DFT results

Ni2TlSe2 (I4/mmm) | DFT-PBEsol | lattice parameter a: 3.808 Å | unit-cell parameter c: 13.16 Å [expt.: a = 3.866, c = 13.41 Å (diffraction)]
NiCuAl$_3$ (P3m1) | EAM (force field) | V/N: 15.9 A^3/atom
TaW (Cmmm), (100) surface, 8.0 Å film | DFT-PBE | vacuum work function: 3.97 eV
GaAl6P5As2 (R3m), neutral As-on-P antisite (site 1 of 5), 42-atom cell | DFT-PBEsol | theoretical widest DOS gap near the Fermi level E$_F$: 1.178 eV | theoretical ε(lowest unoccupied) − ε(highest occupied): 1.178 eV